crystal, space group, case, method, remark, volume [Å³ per atom], expt.
Ge2N2O, "Cmc2_1, orthorhombic", uniaxial [100] strain of -1.5%, DFT-PBEsol, -, 14, unstrained Ge2N2O (Cmc21): volume 13.68 Å³/atom (diffraction)
Ca2CrO4, I4/mmm, spins ferromagnetic, MS1, -, 12, -
Fe7Pt3PdNi3, "P4mm, tetragonal", -, PET-OMat-S (machine-learned potential), -, 13, -
Co3NiAl2, "Cm, monoclinic", "biaxial ε∥ = +0.8%, (100) plane", DFT-r2SCAN, -, 12, -
Fe4PtPdNi2, "Cmmm, orthorhombic", -, r2SCAN+rVV10, -, 12, -
Li5BiO5, C2/m, -, DFT-PBEsol, -, 11, Li5BiO5 (Cm): volume 10.52 Å³/atom (diffraction)
SrCuSn, "P6_3/mmc, hexagonal", -, DFT-PBEsol, -, 26, -
Hf2Mn3Ir, "R-3m, rhombohedral", ferromagnetic alignment, DFT (LDA), doubtful, 14, -
Nb8Si, "I4/mmm, tetragonal", -, DFT-PBEsol, -, 17, -
TiNbSe2Te2, "P3m1, trigonal", -, r2SCAN+rVV10, -, 25, -
CrMoO6, "P4/mmm, tetragonal", at 5 GPa, DFT-PBEsol, -, 12, -
Ru2Rh2Co, "R3m, rhombohedral", -, DFT-PBEsol, -, 13, -
Ag2SnCl6, R-3, -, r2SCAN+D3(BJ), -, 24, -
MnFeSn, "Pnma, orthorhombic", "biaxial ε∥ = -3.6%, (001) plane", MACE-MPA-0 (machine-learned potential), -, 15, -
beta-gallium selenide, "P6_3/mmc, hexagonal", uniaxial [0001] strain of -1%, HSE06+D3, -, 25, unstrained GaSe (P63/mmc): volume 24.24 Å³/atom (diffraction)
LuAg2O4, "I4_1/a, tetragonal", -, MACE-MPA-0 (machine-learned potential), -, 12, -